Computed values

RS-DDH run on cubic tin disulfide (SnS2) (space group Fd-3m), uniaxial strain ∥ [001]: -2.4% finished: calculated lowest direct bandgap = 2.257 eV [experiment: unstrained SnS2 (CdI2 type (C6), P-3m1): smallest direct gap 2.88 eV (direct transition, optical absorption)]
DD-RSH-CAM run on orthorhombic CdHgZn3Se5 (space group Imm2) finished: calculated lowest direct bandgap = 1.811 eV
DFT-HSE06 run on CdSnN2 (space group R-3m) finished: calculated lowest direct bandgap = 1.073 eV
DD-RSH-CAM+SOC run on tetragonal Cs2BiOF5 (space group I4mm), using the Cs2VOF5 cell parameters finished: calculated lowest direct bandgap = 6.927 eV
DFT-HSE06 run on trigonal mercuric bromide (HgBr2) (space group P3m1), using the CdBr2 cell parameters finished: calculated lowest direct bandgap = 2.449 eV [experiment: unstrained HgBr2 (Cmc21): band gap 3.5 eV (end member of Hg(BrxI1-x)2)]
DFT (LDA) run on monoclinic Ba2Cu2STeSe (space group Cm), +2% equibiaxial strain in (001) finished: calculated lowest direct bandgap = 0.826 eV
DD-PBE0 run on monoclinic Al2InGa2As5 (space group Cm) finished: calculated lowest direct bandgap = 1.232 eV
DD-r2SCANH run on γ-TaNO, +2.4% biaxial strain in (100), no Poisson relaxation finished: calculated lowest direct bandgap = 3.620 eV [experiment: unstrained TaNO (C2/m): smallest direct gap 2.59 eV (powder, optical)]